| compound | symmetry | system | functional | remark | result | measured |
|---|---|---|---|---|---|---|
| kesterite Cu₂ZnGeS₄ | I4̄ | palladium incorporated on the zinc sublattice, 1/5 substitution | hybrid DFT (HSE06) | doubtful: a hybrid seldom loses a moment, so this one has probably kept a false state from its start | calculated maximum gap around the Fermi energy 1.165 eV; calculated occupied-unoccupied gap 0.296 eV; total magnetic moment per cell 0.000 μ_B; largest local spin magnetic moment μ_spin 0.009 μ_B | undoped Cu2ZnGeS4 (I-4): band gap = 2.25 eV (single crystal, spectroscopic ellipsometry at room temperature) |
| KNaTaNbO6 | Pmmm | - | rSCAN | - | me* 0.42 mₑ | - |
| CsHSe | - | (100) film, thickness ≈ 10 Å, indices referred to the ordered cell, Na substituted for the outermost Cs | hybrid DFT (HSE06) | - | calculated VBM–CBM gap 3.45 eV | - |
| CrNi₃Te₄ | P4̄3m | - | DFT-PBEsol | - | unit-cell parameter a 5.586 angstrom | - |
| Ta₅W₄Zn | P4/mmm | (101) facet, film 9.5 angstroms in thickness | DFT (r2SCAN) | - | electron work function 3.94 eV | - |
| Ag₂SnSe₃ | Fdd2 | (010) facet, film 6.4 angstroms in thickness | MACE-MPA-0 (machine-learned potential) | - | specific surface energy 0.30 J/m^2 | - |
| Ca₅Mg₄Al | P4/mmm | - | DFT-PBEsol | - | DOS near EF (about ±0.4 eV) 0.756 states/eV per atom | - |
| Y2AgNi3Ge4 | C222 | Si substituting for Ge (site 2 of 3), 1 in 12 | DFT (r2SCAN) | - | DOS near EF (about ±0.4 eV) 0.432 states/eV per atom | - |